| compound | space group | case | theory | cell volume per atom [Å³ per atom] | experimental value |
|---|---|---|---|---|---|
| Zn4SiS6 | Cc | - | MACE-MPA-0 (machine-learned potential) | 20.4 | - |
| cubic CsGeCl3 | - | - | MS2 | 29.2 | - |
| AlB2-type LuB2 | P6/mmm | -1.5% biaxial strain in the (0001) plane | r²SCAN | 10.9 | unstrained LuB2 (P6/mmm): volume 11.26 Å³/atom (diffraction) |
| Sn | Ia-3 | - | GFN1-xTB (tight binding) | 30.0 | Sn (I41/amd): volume 27.06 Å³/atom (298 K, diffraction) |
| Ti3V2Si3 | P63/mcm | - | r²SCAN | 14.2 | - |
| SrPbZr2O6 | I-42m | +1.5% biaxial strain in the (001) plane | GGA-PBEsol | 14.1 | - |
| In2GaN2As | Imm2 | - | GGA-PBEsol | 17.5 | - |
| VAl | P4/mmm | - | SevenNet-l3i5 (machine-learned potential) | 14.3 | - |
| NbC | P-6m2 | - | GGA-PBE | 11.7 | NbC (Fm-3m): volume 11.16 Å³/atom (diffraction) |
| MoAg | Cmmm | - | r²SCAN | 16.2 | - |
| Ga2Al2P3As | Cm | +0.5% uniaxial strain along [001] | PET-OMAD-S (machine-learned potential) | 20.9 | - |
| PbSi4Ge5 | I-4m2 | +2% biaxial strain in the (001) plane | GGA-PBE | 24.5 | - |
| Ge2Sb2Te5 | Cm | +2% biaxial strain in the (001) plane | rev-vdW-DF2 | 33.2 | - |
| ordered Hf0.5Ti0.5O2 | Pc | -0.5% uniaxial strain along [100] | GGA-PBE | 11.0 | - |
| Hg6S2SeTe3 | Cm | +1% biaxial strain in the (001) plane | LDA | 29.8 | - |
| ordered CdS0.5Se0.5 | Cm | -0.5% biaxial strain in the (100) plane | GGA-PBE | 27.6 | - |
| Ba2LaTaO6 | R-3 | - | MACE-MPA-0+D3(BJ) (machine-learned potential) | 16.3 | - |
| CaFe2O4-type CaCo2O4 | - | -0.5% uniaxial strain along [100] | r²SCAN | 9.3 | - |
| ordered Ge0.125Si0.875 | I-42m | - | SevenNet-0 (machine-learned potential) | 20.8 | - |
| tetragonal perovskite SrRuO3 | I4/mcm | +3.6% uniaxial strain along [100] | MACE-MPA-0 (machine-learned potential) | 12.7 | unstrained SrRuO3 (Pnma): volume 12.08 Å³/atom (diffraction) |
| PbSnO2Se | P4/mmm | - | GGA-PBE | 18.9 | - |
| diamond cubic Si | Fd-3m | - | SCC-DFTB (tight binding) | 20.3 | volume 20.02 Å³/atom (diffraction) |
| TiHfCN | I-4m2 | - | SevenNet-0 (machine-learned potential) | 11.1 | - |
| In3P2As | Imm2 | - | r²SCAN | 26.6 | - |